1. Nb3SeI3Br3Cl (space group P3m1): r2SCAN+rVV10 V/N 28 Å³ per atom
2. cubic Ti3Zn2O8: r2SCAN V/N 11 Å³ per atom
3. Ti4Sr4O11 (space group Amm2): r2SCAN V/N 13 Å³ per atom
4. Pb0.5Fe0.5Pt3 (space group Pm-3m), disordered solid solution: r2SCAN V/N 16 Å³ per atom
5. delafossite AgInO2 (space group R-3m): r2SCAN V/N 15 Å³ per atom [measured: volume = 14.63 Å³/atom (diffraction)]
6. C8H6Cl2Cu2N4 (space group P21/c): r2SCAN+rVV10 V/N 11 Å³ per atom [measured: volume = 11.96 Å³/atom (296 K, diffraction)]
7. Mo0.062Hf0.938O2 (space group P21/c), disordered solid solution: r2SCAN V/N 11 Å³ per atom
8. Zr0.743Hf0.257S2 (space group P-3m1), disordered solid solution: r2SCAN+rVV10 V/N 23 Å³ per atom
9. PtBa6As2 (space group C2/m): r2SCAN+rVV10 V/N 50 Å³ per atom
10. GaNiAg2F7 weberite: r2SCAN+U V/N 13 Å³ per atom
11. LaTe0.233Bi0.767 (space group Fm-3m), random alloy: r2SCAN+rVV10 V/N 36 Å³ per atom
12. Pd1.5Co0.5MnAl (space group Fm-3m), disordered solid solution: r2SCAN V/N 14 Å³ per atom
13. Mn0.25Co0.75B (space group Pnma), random alloy: r2SCAN V/N 8 Å³ per atom
14. AuYSrSe3 (space group Pnma): r2SCAN+rVV10 V/N 25 Å³ per atom
15. In2Ag2SeS3 (space group C2): r2SCAN+rVV10 V/N 25 Å³ per atom
16. AuAgO2 (space group C2/m): r2SCAN+rVV10 V/N 14 Å³ per atom
17. In3Yb (space group Pm-3m): r2SCAN V/N 24 Å³ per atom [measured: volume = 24.60 Å³/atom (diffraction)]
18. BiAs2 (space group C2/m): r2SCAN+rVV10 V/N 27 Å³ per atom
19. Cu2ZnSnSe4 (space group I-42m): r2SCAN V/N 23 Å³ per atom [measured: volume = 22.93 Å³/atom (diffraction)]
20. IrSr4O6 (space group R-3c): r2SCAN V/N 15 Å³ per atom [measured: volume = 14.79 Å³/atom (diffraction)]
21. Fe0.5Nb1.5O5 (space group C2/c), disordered solid solution: r2SCAN V/N 11 Å³ per atom
22. CsTlSnSe2 (space group C2/m): r2SCAN+rVV10 V/N 36 Å³ per atom
23. rock-salt MgSe (space group Fm-3m): r2SCAN V/N 20 Å³ per atom
24. ordered SnSe0.75S0.25 (space group Pm): r2SCAN+rVV10 V/N 27 Å³ per atom
25. SrAg0.233Cu0.767SF (space group P4/nmm), random alloy: r2SCAN V/N 17 Å³ per atom
26. TaLaO4 (space group Pbca): r2SCAN V/N 14 Å³ per atom [measured: volume = 13.66 Å³/atom (diffraction)]
27. Ti5O9 (space group P1): r2SCAN+U V/N 11 Å³ per atom [measured: volume = 10.55 Å³/atom (diffraction)]
28. CdPt5As (space group P4/mmm): r2SCAN V/N 16 Å³ per atom
29. Co2Tb2I (space group P63/mmc): r2SCAN V/N 23 Å³ per atom
30. Ba2Si3O8 (space group P21/c): r2SCAN V/N 16 Å³ per atom [measured: volume = 15.64 Å³/atom (diffraction)]
31. GdYWO6 (space group P212121), random alloy: r2SCAN V/N 13 Å³ per atom
32. BaV8O16 (space group P-1): r2SCAN V/N 11 Å³ per atom